Calculated properties

## magnesium cadmium telluride (Mg2Cd3Te5) (space group I-4m2), [100] axis strained uniaxially by +0.8%
r²SCAN results
energy difference ΔE with respect to the unstrained lattice: 0.271 meV atom⁻¹
uniaxial tensile stress (negative in compression): 0.311 GPa

## Pt2AuAl intermetallic (space group P4/mmm), keeping the Pt2CuAl lattice
optPBE-vdW results
remark: doubtful
average Fermi velocity: 3.891 10⁵ m/s

## Pb2F2ClBr (space group P4mm)
HLE16 results
one-third of the trace of the high-frequency dielectric tensor: 3.708
long-wavelength refractive index n∞ averaged over polarisation directions: 1.926

## Hg5Se3Te2 (space group R3m), keeping the Cd5Se3Te2 lattice
GGA-PBEsol results
frequency of the lowest Γ-point optical mode (negative values denote imaginary frequencies): 14.20 cm⁻¹

## barium oxide (BaO) (space group P6_3/mmc)
GGA-PBEsol results
remark: doubtful: two programs disagree under PBEsol
average lattice thermal conductivity at 300 K: 6.338 W m⁻¹ K⁻¹
lattice thermal conductivity perpendicular to the c axis at 300 K: 5.481 W m⁻¹ K⁻¹
c-axis phonon thermal conductivity κph at T = 300 K: 8.052 W m⁻¹ K⁻¹
mean phonon thermal conductivity κph at 300 K, excluding phonon-isotope scattering: 6.354 W m⁻¹ K⁻¹
experiment: BaO (Fm-3m): thermal conductivity = 3 W/(m K) (ceramic, 298 K), thermal conductivity = 3 W/(m K) (300 K, experimental value quoted from Landolt-Börnstein)

## calcium indium oxide (CaIn2O4) (space group Fd-3m)
r²SCAN results
volume: 14.3 Å³/atom

## Ti2CuAl3 intermetallic (space group P2/m)
SOGGA results
volume: 14.8 Å³/atom

## Cu2ZnSiSe2Te2 (space group Fmm2), [001] axis strained uniaxially by +1%
mTASK results
theoretical minimum direct band gap: 1.021 eV

## Ti2Ir2Rh3Pt intermetallic (space group Fmmm)
HSEsol results
DOS within ~0.4 eV of EF: 0.416 states/eV per atom
highest Γ-point phonon frequency of the simulation cell: 277.8 cm⁻¹
energy of mixing ΔE_mix (reference states: TiIrPt2 and TiIrRh2, both in space group P4/mmm): -31.56 meV atom⁻¹

## Ca2Zn2Al intermetallic (space group Immm)
HSE results
theoretical energy gap: 0.00 eV

## magnesium indium sulfide (MgIn2S4) (space group P-42m)
BLYP results
elastic stiffness coefficient c33: 43.47 GPa
elastic stiffness coefficient c44: 23.73 GPa
Poisson's ratio (Hill): 0.261
polycrystalline P-wave velocity: 4.115 km/s
vt (polycrystal): 2.339 km/s
Debye temperature (elastic): 256.4 K

## calcium zinc silicide (CaZnSi) (space group I4_1md)
rVV10 results
E_form: -0.39 eV atom⁻¹

## Mg3ZnS2Te2 (space group Pmm2)
r²SCAN results
frequency of the lowest Γ-point optical mode (negative values denote imaginary frequencies): 45.02 cm⁻¹

## ZnLuNO (space group Pmma)
GGA-PBEsol results
frequency of the lowest Γ-point optical mode (negative values denote imaginary frequencies): -75.24 cm⁻¹

## SrAgCuZn (space group R3m)
r²SCAN results
room-temperature resistivity: 11.9 uOhm cm

## Sr3Ga2O6 (space group I4/mmm)
r²SCAN results
E_form: -2.68 eV atom⁻¹